First-principles data

ZnAl<sub>2</sub>S<sub>4</sub> [Fd-3m] by DFT-r2SCAN → electronic band gap at the r2SCAN level without SOC 2.92 eV [experimental value: band gap = 3.5 eV (single crystal, 300 K, optical absorption edge)]